Within MS2, CuSCN (No. 61) is found to have a volume of 16 Å³/atom. In experiments on it, the volume is 16.53 Å³/atom (diffraction). Within r2SCAN0, B20 CoSi is found to have a formation energy of -0.3 eV/atom. Experiment gives it a formation enthalpy of -100 kJ/mol, or -0.52 eV/atom (298 K). cubic BaZrO3 (Pm-3m) was studied in PBE+D3, where its elastic constant C33 equals 308 GPa, its elastic constant C44 equals 85.1 GPa and its elastic constant C66 equals 85.1 GPa. CaI2 (No. 164) (on the r2SCAN+rVV10 structure) was studied in G₀W₀@r2SCAN, where its calculated band gap equals 6.2 eV. When it is measured, the band gap is 6.0 eV. Sr2Bi2O5 (No. 62) was studied in DFT (r2SCAN), where its lattice constant a equals 14.389 Å, its lattice constant b equals 6.184 Å and its lattice constant c equals 7.671 Å. As measured, it has a = 14.307 Å (powder XRD, on the paper's own axes). 1T-TiSe2 (P-3m1) was studied in LAK, where its isotropic shear modulus equals 18.5 GPa, its isotropic Young's modulus equals 46.1 GPa, its isotropic Poisson's ratio equals 0.250, its elastic constant C11 equals 111 GPa, its elastic constant C12 equals 25.0 GPa and its elastic constant C13 equals 9.6 GPa. Measurements on it find a C11 of 120 GPa and a C12 of 42 GPa. rock-salt AgBr was studied in HSEsol, where its TO phonon at Γ equals 81.8 cm⁻¹. As measured, it has a zone-centre TO phonon of 79.5 cm⁻¹ (290 K). Cr3B4 (No. 71) was studied in revTPSS, where its lattice constant a equals 2.923 Å, its lattice constant b equals 2.887 Å and its lattice constant c equals 12.948 Å. Measurements on it find a = 2.949, b = 2.992 Å (powder, X-ray diffraction, on the paper's own axes).